Calculated properties

Crystal; Space group; Case; Functional; Remark; Volume [Å³ per atom]; measured
Lu2Sc4Bi3Te3; C2/m; -; DFT (r2SCAN); -; 27.2; -
Cs2K2Cd4AsP3; Cm; -; r2SCAN+D3(BJ)-ATM; -; 30.2; -
Ge5Si2C; P3m1; -0.75% uniaxial strain along [11-20]; DFT (PBEsol); -; 19.1; -
Cu2Zn3; P-3m1; -; DFT (PBEsol); -; 14.0; -
BaMg2Sb2; I4/mmm; -; DFT (PBEsol); -; 29.8; BaMg2Sb2 (P-3m1): volume 31.92 Å³/atom (diffraction)
AgIn3Sb2Te2; P-4m2; +1% equibiaxial strain in (001); HISS+SOC; -; 34.4; -
Cd2Zn3Se4Te; Imm2; -; DFT (r2SCAN); -; 26.2; -
Ba2LaTaO6; C2/m; at 2.5 GPa; PET-MAD-S 1.6 (machine-learned potential); -; 15.9; -
Mg2Cd5STe6; R3m; -; PET-MAD-S 1.6 (machine-learned potential); -; 33.2; -
MgNbZnNi; F-43m; -; DFT (PBEsol); -; 14.7; -
Ca3Pd2; Immm; -; hybrid DFT (HSE06); -; 26.3; -
Zr2GeN; P63/mmc; -; rev-vdW-DF2; -; 15.8; -
BaBO3; P1; -; DFT (r2SCAN); -; 15.7; -
SrIrNi; Imma; -; vdW-DF3-opt1; -; 17.5; -
MgLaAuGa; F-43m; -; DFT (r2SCAN); -; 22.8; -
corundum V2O3; -; +2% equibiaxial strain in (11-20); DFT (r2SCAN); doubtful; 10.1; unstrained V2O3 (R-3c): volume 9.88 Å³/atom (diffraction)